Calculated properties

At the r²SCAN0 level, wolframite-type manganese molybdate shows a calculated least direct gap of 4.02 eV.
According to B3LYP, rhombohedral Na2SrGeS4 (space group R3c) (geometry optimized with r2SCAN) has a calculated least direct gap of 4.12 eV. When Na2SrGeS4 (R3c) is measured, the optical gap is 3.8 eV (at an unstated temperature, from the absorption edge).
At the r²SCAN0 level, orthorhombic sodium ferrite (NaFeO2) (space group Pna21) shows a calculated least direct gap of 6.02 eV.
According to PBE+D3, P-phase sodium niobate has a calculated least direct gap of 2.49 eV. Measurements on it find a smallest direct gap of 4.45 eV (295 K, spectroscopic ellipsometry).
According to HSE06+D3, monoclinic K2CuIn3Se6 (space group C2/c) (remark: it relaxed far from the starting structure) has a calculated least direct gap of 1.98 eV.
At the GGA-PBEsol level, orthorhombic RbY(TeO3)2 (space group Pnma) shows a calculated least direct gap of 2.95 eV.
According to HSE, monoclinic gallium(III) sulfide (space group Cc) has a calculated least direct gap of 2.93 eV. As measured, it has a band gap of 3.05 eV (monoclinic, single crystal, 300 K, thermoreflectance).
At the r²SCAN0 level, In4Te3 (space group Pnnm) shows a calculated least direct gap of 1.47 eV. As measured, it has a band gap of 0.48 eV.
At the HSE06+D3 level, zinc selenide (ZnSe) shows a calculated least direct gap of 2.53 eV. When it is measured, the band gap is 2.67 eV (300 K, direct).
At the G0W0 from r²SCAN, plus r²SCAN's shift by spin-orbit coupling level, orthorhombic germanium monosulfide (using the r2SCAN-rVV10 relaxed structure) shows a calculated least direct gap of 1.83 eV. Experiment gives it a smallest direct gap of 1.7 eV (single crystal, 20 K, photoreflectance).
At the optB86b-vdW level, orthorhombic Cs2MgGe3Se8 (space group P212121) shows a calculated least direct gap of 1.32 eV. As measured, it has a band gap of 2.04 eV (orthorhombic).
According to CAM-B3LYP, YAG (YAG) (space group Ia-3d) (geometry optimized with r2SCAN) has a calculated least direct gap of 9.59 eV. Experimentally, it has an optical gap of 6.2 eV (garnet, approximate, ultraviolet absorption).
According to PBE0, Bi4Si3O12 (space group I-43d) has a calculated least direct gap of 6.19 eV. In experiments on it, the optical gap is 4.35 eV (single crystal, transmission cut-off wavelength).
At the G0W0 from r²SCAN level, chalcopyrite ZnGeP2 (space group I-42d) (on the r2SCAN structure) shows a calculated least direct gap of 2.15 eV. In experiments on it, the smallest direct gap is 2.37 eV (chalcopyrite, 300 K, A transition, pseudodirect material).
According to r²SCAN+rVV10, monoclinic Pb3BiV3O12 (space group Cc) has a calculated least direct gap of 2.94 eV.
At the LC-ωPBE level, tetragonal Cs2Ag2TiS4 (space group P42/mcm) (using the r2SCAN-rVV10 relaxed structure) shows a calculated least direct gap of 7.68 eV.
According to r²SCAN0, rock-salt lithium chloride has a calculated least direct gap of 9.12 eV. When LiCl (Fm-3m) is measured, the band gap is 9.4 eV.
At the GGA-PBE level, triclinic CuWO4 (space group P-1) shows a calculated least direct gap of 0.79 eV.
At the HSE06+D3 level, orthorhombic CsErZnSe3 (space group Cmcm) (remark: 4f levels left out) shows a calculated least direct gap of 3.09 eV. In the lab, it shows an optical gap of 2.56 eV (for the face normal to the 10.9 Å axis, at an unstated temperature, by optical absorption, on a single crystal).
According to r²SCAN+rVV10, monoclinic KCu4AsS4 (space group P21) has a calculated least direct gap of 1.39 eV.
At the B3LYP level, monoclinic Cu2GeS3 (space group Cc) (on the r2SCAN structure) shows a calculated least direct gap of 1.45 eV. Measurements on Cu2GeS3 (Cc) find a band gap of 1.59 eV (exciton photoluminescence).
According to r²SCAN0, TlAsSe2 (space group P21/c) (on the r2SCAN+rVV10 structure) has a calculated least direct gap of 2.20 eV.
At the r²SCAN+rVV10 level, BiTaO4 (space group Pnna) shows a calculated least direct gap of 3.55 eV. When BiTaO4 (P-1) is measured, the band gap is 2.77 eV (powder, UV-visible diffuse reflectance).
According to DD-RSH-CAM with spin-orbit coupling, chalcopyrite silver gallium selenide (space group I-42d) (geometry optimized with r2SCAN) has a calculated least direct gap of 1.79 eV. In the lab, it shows a band gap of 1.83 eV (chalcopyrite, 300 K).